Calculated properties

monoclinic Ge₂SeTe (space group Cm) by rev-vdW-DF2 -> effective mass of electrons 0.23 m_0
Zr2ScN (space group P63/mmc) by SevenNet-0 (machine-learned potential) -> arithmetic mean of the Voigt and Reuss shear moduli 27.79 GPa, modulus of elasticity (Hill average) 75.91 GPa, second-order elastic constant C11 152.0 GPa, second-order elastic constant C12 76.62 GPa, second-order elastic constant C13 72.08 GPa, second-order elastic constant C33 114.5 GPa
CaYSe2 (space group P4/mmm) by PBEsol -> density of states within about 0.4 eV of the Fermi energy 0.291 states/eV per atom
tetragonal IrMo₂Ge₂ (space group P4/mbm) by r2SCAN -> E_f 0.06 eV per atom
GeTeF6 (space group R-3), at 10 GPa by PBEsol -> directional harmonic mean hole mass ⟨1/m_h*⟩⁻¹ 0.537 m_0
monoclinic PtSn₂NbS₈ (space group P2/m) by r2SCAN+D3(BJ) -> density of states within about 0.4 eV of the Fermi energy 0.273 states/eV per atom
tetragonal InAgRuMg (space group P-42m) by vdW-DF-cx (remark: doubtful: it includes the strain energy of another functional's geometry) -> E_f -0.02 eV per atom
ramsdellite-type TiO₂ by GW (G0W0 from r2SCAN) -> calculated lowest direct band-gap energy E_dir 4.249 eV; vs experimental value: TiO2 (anatase, I41/amd): smallest direct gap = 3.98 eV (experiment quoted from earlier work)